Compound, Symmetry, Case, experimental value, Functional, Remark, Result
Ti2CN, Cm, -, -, rSCAN, -, density of states within about 0.4 eV of the Fermi level 0.293 states/eV per atom
Hf3VO8, Cmmm, -, -, DFT-PBE, doubtful: it includes the strain energy of another functional's geometry, formation energy -3.11 eV per atom
β-Ge3N4, P63/m, +3% biaxial strain in the (0001) plane, "unstrained Ge3N4 (Fd-3m): highest zone-centre phonon = 856 cm⁻¹ (powder, Raman spectroscopy)", r²SCAN+D3(BJ), without LO-TO splitting, highest zone-center phonon 870 cm⁻¹
SnSi5C4Ge2, P3m1, -0.5% [1-100] uniaxial strain, -, GFN1-xTB (tight binding), -, density of states within about 0.4 eV of the Fermi level 0.148 states/eV per atom
TiW3Al2C2, P-3m1, "P-3m1 ordering, 17% unlike pairs", -, MACE-MPA-0 (machine-learned potential), -, shear modulus (Hill average) 109.5 GPa; Young's modulus (Hill average) 280.4 GPa; highest zone-centre vibration of the computed cell 606.4 cm⁻¹; energy relative to the P3m1 order -0.353 meV/atom
InSb3Se2Te4, Pm, -, -, PBE+D3(BJ), -, density 6.483 g/cm³; mean distance to the nearest neighbour 2.920 Å; lattice constant a 7.242 Å; lattice constant b 4.183 Å; lattice constant c 9.982 Å; β of the conventional cell 103.4 °
GeF2, Pnma, +3% [010] uniaxial strain, -, HSE06@PBE, -, calculated band gap 5.28 eV
2H-CuInO2, P63/mmc, +1% uniaxial strain along [0001], -, AM05, doubtful, "hole mass (harmonic mean over directions) 2.778 m_e; uniaxial stress, positive in tension 2.587 GPa"
LaCo2C2, I4/mmm, -, -, SevenNet-l3i5 (machine-learned potential), -, lowest optical phonon at the zone centre (negative if imaginary) 78.78 cm⁻¹
PbSn3O4, -, two-dimensional crystal, -, DFT-PBEsol, -, calculated smallest direct gap 2.745 eV
AlGa5N6, Cm, -, -, GFN1-xTB (tight binding), -, bulk modulus 98 GPa
TaNbO4, P2_1/c, -, -, DFT (r2SCAN), -, lattice constant a 5.730 Å; lattice constant b 4.945 Å; lattice constant c 5.727 Å; density 7.935 g/cm³; mean distance to the nearest neighbour 2.006 Å; β of the conventional cell 119.4 °
cubic perovskite BaTiO3, -, -1% [001] uniaxial strain, "unstrained BaTiO3 (Pm-3m): band gap = 3.41 eV (thermal gap from high-temperature equilibrium conductivity (above 600 C), conductivity minimum vs PO2)", hybrid DFT (HSE06), -, calculated smallest direct gap 3.271 eV
Ga2NP, P-4m2, -, -, DFT (r2SCAN), without LO-TO splitting, highest zone-center phonon 505 cm⁻¹
Sc2GaAlN4, P4/mmm, -, -, DFT-PBEsol, -, elastic constant C33 374.2 GPa; elastic constant C44 175.0 GPa; Poisson's ratio (Hill average) 0.206; longitudinal speed of sound in a polycrystal 9.328 km/s; transverse speed of sound in a polycrystal 5.676 km/s; elastic Debye temperature 860.7 K
Sr2RuSnO6, I4/m, -, -, DFT (LDA), -, volume 12.3 Å³ per atom
LuAuPF, R3m, -, -, optB88-vdW, -, calculated band gap 0.00 eV
InGaS2, R3m, -, -, PBE+D3(BJ), -, hole mass (harmonic mean over directions) 0.315 m_e; shear modulus (Hill average) 20.16 GPa; Young's modulus (Hill average) 49.89 GPa; elastic constant C11 90.19 GPa; elastic constant C12 25.94 GPa
Cu2CoNi, I-4m2, -, -, revPBE, -, calculated band gap 0.00 eV
Rb2SnO2, P2_12_12_1, (001) plane strained biaxially by -0.5%, -, PBE0@PBE, -, calculated band gap 3.81 eV
fluorite-type SiO2, -, -, -, RPBE, doubtful: it includes the strain energy of another functional's geometry, energy relative to the P3121 structure 1371 meV/atom
HfTi2V2N5, Immm, +4.5% shear deformation between [100] and [001], -, DFT (r2SCAN), -, density of states within about 0.2 eV of the Fermi level 0.603 states/eV per atom
SrBeO2, Cmcm, -, -, DFT (r2SCAN), -, volume 11.1 Å³ per atom
Ti3Ta3Al2C4, P3m1, (10-10) plane strained biaxially by +1%, -, DFT (LDA), -, density of states within about 0.4 eV of the Fermi level 0.327 states/eV per atom